Calculated properties

According to DFT-PBEsol, monoclinic HNaO has a calculated band gap of 3.00 eV. At the DFT-PBEsol level, ordered SnS₁.₅Se₀.₅ (R-3m) shows a calculated band gap of 0.63 eV. At the DFT-PBEsol level, a (11-20)-oriented CSc₂Se surface (R-3m) (5.3 Å thin film) shows a calculated band gap of 0.00 eV. At the PBE+D3(BJ) level, a (11-20)-oriented ordered InAs₀.₅Sb₀.₅ surface (P3m1) (8.9 Å thin film) shows a calculated band gap of 0.94 eV. As measured, InAs0.5Sb0.5 (alloy, zinc blende, F-43m) has a band gap of 0.11 eV (film, 5 K, magneto-infrared transmission). According to DFT-PBEsol, a (110)-oriented O₄ScTa surface (I4₁md) (4.8 Å thin film) has a calculated band gap of 4.34 eV. According to optB88-vdW, monoclinic O₂Zr (P2₁/c) has a calculated band gap of 3.66 eV. Experiment gives O2Zr (P21/c) a band gap of 5.5 eV. At the DFT-PBE level, O₂Sn (P3₁21) shows a calculated band gap of 1.76 eV. Experimentally, O2Sn (phase not stated) has a band gap of 3.5 eV (approximate value, undoped n-type). At the DFT-PBE level, a (010)-oriented ordered Sn₀.₅Ge₀.₅O₂ surface (P2₁/c) (5.0 Å thin film) shows a calculated band gap of 1.27 eV.